DFT results

When CaCl2 (Pnnm) is measured, a = 6.261, b = 6.429, c = 4.167 Å (298 K, X-ray powder diffraction, on the paper's own axes).
Task: estimate the PBE+D3 result for orthorhombic calcium dichloride in #58.
Answer: lattice parameter a 6.148 angstrom, b 6.453 angstrom and c lattice constant 4.133 angstrom

Experiment gives PbFe12O19 (P63/mmc) a saturation moment per atom of 0.581 μB (M-type hexagonal ferrite (magnetoplumbite), 0 K).
Q: What does B3LYP give for magnetoplumbite (lead hexaferrite)?
A: The net spin moment is 0.6 Bohr magnetons per atom.

Measurements on P4S3 (Pnma) find a formation enthalpy of -154.2 kJ/mol (298 K).
Q: What does B3LYP give for alpha-tetraphosphorus trisulfide (remark: it relaxed far from the starting structure)?
A: The heat of formation is -0.2 eV atom⁻¹.

Task: estimate the PET-MAD (a learned potential that was trained on r²SCAN), at its own relaxed structure and not DFT's result for CrB-type PdZr.
Answer: volume 19 Å3/atom

In experiments on Mo2N (I41/amd), the formation enthalpy is -81.89 kJ/mol, or -0.2829 eV/atom (powder, 298 K, combustion calorimetry).
Task: estimate the GGA-PBEsol result for tetragonal dimolybdenum nitride.
Answer: heat of formation -0.4 eV atom⁻¹

In the lab, Pb4B2O10S (P21/c) shows a volume of 14.55 Å³/atom (294 K, diffraction).
Task: estimate the BLYP result for Pb4B2O10S in #14 (remark: it relaxed far from the starting structure).
Answer: volume 16 Å3/atom

Task: estimate the vdW-DF-cx result for zircon-type gadolinium orthovanadate.
Answer: elastic stiffness c33 302 GPa, elastic stiffness c44 42.7 GPa and elastic stiffness c66 13.0 GPa

Task: estimate the r²SCANh result for Ba3Tb2P4S16 in Pbcn (remark: 4f levels left out).
Answer: calculated smallest direct band-gap energy E_g,dir 3.40 eV

Measurements on BaSe (Fm-3m) find a bulk modulus of 39.6 GPa (298 K, isothermal).
Q: What does revPBE give for rock-salt barium monoselenide?
A: The incompressibility is 33 GPa.

Q: What does r²SCAN give for L21 FeCo2Ge?
A: The volume is 12 Å3/atom.

Measurements on Fe3O4 (Fd-3m) find a = 8.42 Å (H1_1 (spinel type), diffraction).
Task: estimate the LAK result for magnetite (ferrosoferric oxide).
Answer: lattice parameter a 8.451 angstrom

Q: What does G0W0@r²SCAN give for wolframite indium orthotantalate (structure relaxed at the r²SCAN level)?
A: The calculated smallest direct band-gap energy E_g,dir is 5.91 eV.

Q: What does PBE0 give for lithium zinc orthophosphate (LiZnPO4) in #9?
A: The heat of formation is -2.3 eV atom⁻¹.

In the lab, TiC (Fm-3m) shows a shear modulus of 182 GPa (cubic, polycrystal, 293 K), a Young's modulus of 462 GPa (5% porosity), a Poisson's ratio of 0.19 (bulk value), a C11 of 513 GPa (single crystal, 298 K) and a C12 of 110 GPa (single crystal).
Q: What does rev-vdW-DF2 give for B1 titanium monocarbide?
A: The shear modulus (isotropic average) is 186 GPa, the E_iso is 450 GPa, the effective isotropic Poisson ratio is 0.210, the elastic stiffness c11 is 540 GPa, the elastic stiffness c12 is 118 GPa and the elastic stiffness c13 is 118 GPa.

Q: What does PBE0 give for La4Cu6MnS10 in P-1 (on the r2SCAN structure)?
A: The calculated electronic band gap is 3.2 eV.

Experiment gives Cs2CdSn3Se8 (P212121) a = 7.934, b = 12.734, c = 18.539 Å (293 K, diffraction, on the paper's own axes).
Q: What does optB88-vdW give for Cs2CdSn3Se8 in P212121?
A: The lattice parameter a is 8.011 angstrom, the b is 12.705 angstrom and the c lattice constant is 18.681 angstrom.

When SnTe (Fm-3m) is measured, the zone-centre TO phonon is 3.2 meV (rock salt, 4 K).
Task: estimate the vdW-DF2 result for rock-salt SnTe in Fm-3m (remark: negative for an imaginary frequency, so the structure is unstable in this method; without LO-TO splitting).
Answer: highest phonon wavenumber at q = 0 (without LO–TO splitting) -66 cm⁻¹

Experimentally, NaInTe2O6 (Pbca) has a volume of 14.96 Å³/atom (298 K, diffraction).
Q: What does SCAN give for NaInTe2O6 in #61?
A: The volume is 15 Å3/atom.

Q: What does DFT-LDA give for Ni12Yb2P7 in #174?
A: The longitudinal sound velocity is 5.93 km s⁻¹, the transverse speed of sound is 2.95 km s⁻¹ and the Θ_D is 435 K.

Task: estimate the BEEF-vdW result for Al3Ni2Ce in #191.
Answer: volume 16 Å3/atom

Measurements on GaP (F-43m) find a zone-centre TO phonon of 11 THz (given as lowest phonon mode).
Q: What does BLYP give for 3C-gallium(III) phosphide?
A: The ω_TO(Γ) is 327 cm⁻¹.

Task: estimate the AM05 result for La3Se4 in I-43d.
Answer: net spin moment 0.0 Bohr magnetons per atom

Experiment gives Ga2BaSi2O8 (phase not stated) a static permittivity of 7.6 (ceramic, microwave frequency).
Q: What does GGA-PBE give for Ga2BaSi2O8 in #15?
A: The ε_s is 9.

Experimentally, TiB2 (P6/mmm) has a C33 of 440 GPa (single crystal), a C44 of 262.6 GPa (single crystal, 300 K) and a C66 of 302.7 GPa (resonant ultrasound spectroscopy).
Q: What does SCAN give for AlB2-type titanium diboride in #191?
A: The elastic stiffness c33 is 469 GPa, the elastic stiffness c44 is 268 GPa and the elastic stiffness c66 is 309 GPa.

Task: estimate the HSE result for SmNaP2S6 in #14 (remark: 4f levels left out).
Answer: calculated smallest direct band-gap energy E_g,dir 3.93 eV

In the lab, Ru3Ba4O10 (Cmce) shows an ordered moment of 1 μB (for Ru, roughly, the largest, on the Ru at the trimers' ends).
Task: estimate the B3LYP result for Ru3Ba4O10 in #64.
Answer: Ru spin magnetic moment m_s 1.22 μB

In experiments on Bi2O3 (β, tetragonal, P-421c), the band gap is 2.58 eV.
Task: estimate the HSE06, corrected for spin-orbit coupling result for bismite (bismuth trioxide).
Answer: calculated smallest direct band-gap energy E_g,dir 3.38 eV

Task: estimate the B3LYP result for terbium indate (TbInO3) in #185.
Answer: heat of formation -2.8 eV atom⁻¹

In experiments on Be (P63/mmc), the volume is 8.11 Å³/atom (diffraction).
Q: What does r²SCAN0 give for Be in P63/mmc?
A: The volume is 8 Å3/atom.

In experiments on NiZr2 (I4/mcm), the formation enthalpy is -112 kJ/mol (powder, calorimetry).
Q: What does GGA-PBEsol give for C16 NiZr2?
A: The heat of formation is -0.3 eV atom⁻¹.

Q: What does revPBE+D3 give for FeSb2O4 in #135 (remark: D3 may have made this false; in its own antiferromagnetic order)?
A: The net spin moment is 0.0 Bohr magnetons per atom.

Q: What does BEEF-vdW give for calcium subnitride (Ca2N) in #166?
A: The elastic stiffness c33 is 55.5 GPa, the elastic stiffness c44 is 3.5 GPa and the elastic stiffness c66 is 35.7 GPa.